Simulation summary

compound & space group & case & functional & remark & result & measured \\
\hline
ZrNi5 & Cmmm & on the lattice of TiNi5 & PBEsol & - & density of states within about 0.2 eV of the Fermi level 0.891 states/eV per atom & - \\
rubidium cadmium fluoride (Rb2CdF4) & I4/mmm & -0.8% biaxial strain in the (001) plane & r²SCAN+D3(BJ)-ATM & - & lowest optical phonon at the zone centre (negative if imaginary) 62.14 cm⁻¹; mean electronic relative permittivity 2.172; long-wavelength refractive index (mean over directions) 1.474; birefringence (extraordinary less ordinary index) -0.002 & - \\
intermetallic TiAuAl & I4mm & - & PBEsol & - & bulk modulus 142 GPa & - \\
cotunnite hafnia & - & -3% uniaxial strain along [010], other dimensions held & r2SCAN & without LO-TO splitting & highest zone-center phonon frequency 728 cm-1 & unstrained HfO2 (P21/c): highest zone-centre phonon = 773 cm⁻¹ (Raman scattering) \\
tantalum niobium carbide (TaNb3C3) & R3m & - & PBEsol & - & shear modulus (Hill average) 143.4 GPa; Young's modulus (Hill average) 367.1 GPa; elastic constant C11 508.2 GPa; elastic constant C12 160.3 GPa; elastic constant C13 164.1 GPa; elastic constant C33 505.1 GPa & - \\
HgCd3Se4 & P-43m & on the lattice of HgZn3Se4 & r2SCAN & without LO-TO splitting & highest zone-center phonon frequency 249 cm-1 & - \\
intermetallic AlTlBi2 & I-42d & - & MS-B86bl & - & formation energy 0.12 eV/atom & - \\
gallium rhodium fluoride (GaRhF6) & R-3 & - & rev-vdW-DF2 & - & mean electron effective mass 3.36 m_e & - \\
Na2In3Br5 & C2/m & - & MACE-MPA-0 (machine-learned potential) & - & volume 34.3 Å³/atom & - \\
W3VSi2C6 & P3m1 & at 10 GPa & PBEsol & - & density of states within about 0.4 eV of the Fermi level 0.473 states/eV per atom & - \\
Mg2Cd3S4Se & R3m & - & r²SCAN+SOC & - & computed smallest direct gap 1.550 eV & - \\
Cu2SiS3 & Cmc21 & - & r2SCAN & without LO-TO splitting & highest zone-center phonon frequency 554 cm-1 & - \\